DFT results

compound	space group	theory	K0 [GPa]	experiment
TaSiC₂	P4̄m2	PET-OMAD-S (machine-learned potential)	208	-
A15 W₃Si	Pm3̄n	DFT-PBEsol	299	-
TiSi	Fm3̄m	optB88-vdW	114	-
zinc blende BP	-	DFT-PBEsol	169	bulk modulus 173 GPa (zinc blende, elastic measurements)